1. cubic ZnTe: DFT-LDA average volume per atom 27.3 A^3/atom; vs experiment: volume 28.08 Å³/atom (diffraction)
2. Co5 Pt1 Si3 (Amm2): r2SCAN meta-GGA (remark: doubtful) average volume per atom 11.9 A^3/atom
3. MgZrO3 (R3c): GGA-PBE average volume per atom 11.8 A^3/atom
4. C1 Nb1 Si1 Ti1 (R3m): GGA-PBEsol average volume per atom 13.3 A^3/atom
5. ordered Zr<sub>0.25</sub>Ti<sub>0.75</sub>Si (Cmc2<sub>1</sub>), (100)-plane biaxial strain: +3%: r2SCAN meta-GGA average volume per atom 16.1 A^3/atom
6. Ni1 Pt1 W2 (Pmmm): GGA-PBEsol average volume per atom 14.1 A^3/atom
7. Ag3 Cl4 Na1 (P-43m): PET-OMat-S (machine-learned potential) average volume per atom 28.3 A^3/atom
8. ZrGeO4 (I-4m2): SevenNet-0 (machine-learned potential) average volume per atom 13.0 A^3/atom; vs experiment: ZrGeO4 (I41/a): volume 10.41 Å³/atom (diffraction)
9. Ca1 Cd1 Ge1 (P-62m): GGA-PBE average volume per atom 23.6 A^3/atom
10. vacancy-ordered double perovskite Rb<sub>2</sub>SnCl<sub>6</sub>: r2SCAN meta-GGA average volume per atom 29.2 A^3/atom; vs experiment: volume 28.94 Å³/atom (diffraction)
11. Ge1 N8 Si4 Sn1 (P1), [100] axis strained uniaxially by +2.4%: SevenNet-l3i5 (machine-learned potential) average volume per atom 11.2 A^3/atom
12. tetragonal PbTiO3 (P4mm), +3.6% uniaxial strain along [001]: GGA-PBE average volume per atom 14.4 A^3/atom; vs experiment: unstrained PbTiO3 (P4mm): volume 12.68 Å³/atom (298 K, diffraction)